Zn2SnGeO6 in R3, +1% biaxial strain in the (0001) plane
functional: rVV10+U
calculated smallest direct gap: 1.877 eV

Si3Sb4 in I-43d
functional: PBEsol
calculated band gap: 0.0 eV

HfZr3O8 (hafnium zirconium oxide) in Cm
functional: PBEsol
formation energy: -3.5 eV per atom

2H-NbS2 in P63/mmc, at 0.5 GPa
functional: rev-vdW-DF2
a: 3.319 Å
c lattice constant: 12.05 Å
ρ: 4.539 g/cm³
avg. NN distance r_NN: 2.475 Å
average distance from the Nb site to its 6 nearest neighbors: 2.475 Å
lab value: NbS2 (2H, P63/mmc) at ambient pressure: a = 3.31, c = 11.89 Å; NbS2 (hexagonal, P63/mmc) at ambient pressure: density 4.41 g/cm³

TiIn intermetallic in P4/mmm
functional: PBEsol
ρ: 7.332 g/cm³
avg. NN distance r_NN: 2.961 Å
a: 2.961 Å
c lattice constant: 4.202 Å
average distance from the In site to its 12 nearest neighbors: 2.965 Å

Ta2Nb2AsP3 in Cm, -2.4% biaxial strain in the (010) plane
functional: optB88-vdW
volume per atom: 16 Å³ per atom

Sc3AlO6 (scandium aluminum oxide) in R3
functional: PW91
electron effective mass: 2.54 m₀

WTi4C5 (tungsten titanium carbide) in R-3m, +1.2% uniaxial strain along [0001]
functional: PBE
mean lateral strain ε_lat: -0.258 %

cubic perovskite MgTiO3
functional: GW (G0W0 from PBEsol)
calculated band gap: 2.7 eV
lab value: MgTiO3 (geikielite, R-3): band gap 3.7 eV

Ag2BiO3 in Pc
functional: PBEsol
remark: doubtful: it relaxed to a cell whose proportions differ from the given one's by over 8%
calculated smallest direct gap: 0.567 eV
lab value: Ag2BiO3 (Pnn2): optical gap 1.25 eV (roughly, at an unstated temperature, by spectroscopic ellipsometry, on a polycrystal)

SiSn in Pm-3m
functional: MACE-MPA-0 (machine-learned potential)
volume per atom: 21 Å³ per atom

CrN in I4/mmm
functional: PBE
remark: doubtful
DOS within ~0.4 eV of E_F: 0.503 states/eV per atom